MgZnSn2O6 in R3; DFT (PBE); electron band mass 0.21 m_0
Ga2PSb in P-4m2; SevenNet-l3i5 (machine-learned potential); volume 24.9 Å³/atom
Ga8Te2Se5S in P3m1; PET-MAD-S 1.6+D3(BJ) (machine-learned potential); C44 9.68 GPa
CuSnF6 in R-3; CHGNet 0.3.0 (machine-learned potential); volume 13.9 Å³/atom; vs experiment: volume 13.12 Å³/atom (diffraction)
LiTiV2O6 in Cm; DFT (PBE); total magnetic moment per atom 0.30 μB/atom
CaCN2 in R-3m, +4.5% shear strain between [0001] and [1-100]; DFT (PBE); nearest-neighbor distance averaged over all atoms 1.548 Å; d_min(Ca–first shell) 2.483 Å; longest Ca bond length in the first coordination shell 2.484 Å
Ge2Ga2S5 in P-3m1; DFT-LDA; volume 18.4 Å³/atom
WSeS in P-6m2, -0.75% uniaxial strain along [11-20]; PBE+D3(BJ); volume 18.5 Å³/atom